r2SCAN meta-GGA gives gamma-Rh2SrAs2 a bulk modulus of 85 GPa.

r2SCAN meta-GGA predicts that Au2Ti4N3 in P-3m1 has a bulk modulus of 207 GPa.

r2SCAN meta-GGA gives GaZnNi5Ge in Pmm2 a bulk modulus of 191 GPa.

r2SCAN meta-GGA gives CsSbF6 in R-3 a bulk modulus of 14 GPa.

r²SCAN+U predicts that MgMnB2O6 in R-3 has a bulk modulus of 161 GPa.

r2SCAN meta-GGA gives CaPdSn2 in Cmcm a bulk modulus of 65 GPa.

When MoBaO4 (I41/a) is measured, the bulk modulus is 56 GPa (scheelite, high-pressure synchrotron powder X-ray diffraction). GGA-PBE gives scheelite-type MoBaO4 a bulk modulus of 55 GPa.

r2SCAN meta-GGA gives BeFeB in P-62m a bulk modulus of 215 GPa.

r2SCAN meta-GGA predicts that NiBe3 in P63/mmc (no spin) has a bulk modulus of 158 GPa.

r2SCAN meta-GGA predicts that NaBC5 in Pm has a bulk modulus of 121 GPa.

r2SCAN meta-GGA predicts that Cr2CeB6 in Immm has a bulk modulus of 249 GPa.

r2SCAN meta-GGA predicts that YAlCO in P63mc has a bulk modulus of 163 GPa.

r2SCAN meta-GGA predicts that Be2CoB2 in Immm has a bulk modulus of 206 GPa.

r2SCAN meta-GGA gives Ni3LiO4 in Pm-3m a bulk modulus of 207 GPa.

GGA-PBE gives InAu2Mg in Fm-3m a bulk modulus of 84 GPa.

GGA-PBE predicts that Ir3Os2Ta2Zr3 in Immm has a bulk modulus of 213 GPa.

Experiment gives AlSmO3 (Pnma) a bulk modulus of 198 GPa (orthorhombic perovskite, Brillouin scattering). GGA-PBE gives AlSmO3 perovskite a bulk modulus of 179 GPa.

r2SCAN meta-GGA predicts that BaSiN2 in Cmce has a bulk modulus of 103 GPa.

r2SCAN meta-GGA gives LaRbO2 in R-3m a bulk modulus of 71 GPa.

When TaB (Cmcm) is measured, the bulk modulus is 302 GPa (compression measurement). GGA-PBE gives TaB in Pnma a bulk modulus of 288 GPa.

GGA-PBE gives SnNb3Ti4 in P4/mmm a bulk modulus of 131 GPa.

r2SCAN meta-GGA predicts that Au4PtMg in Cmmm has a bulk modulus of 151 GPa.

r2SCAN meta-GGA gives TaV3P4 in P-3m1 a bulk modulus of 183 GPa.

Measurements on Ag2Te (P21/c) find a bulk modulus of 66.48 GPa (monoclinic beta-Ag2Te, powder, 300 K, high-pressure XRD). r²SCAN+rVV10 predicts that beta-Ag2Te has a bulk modulus of 65 GPa.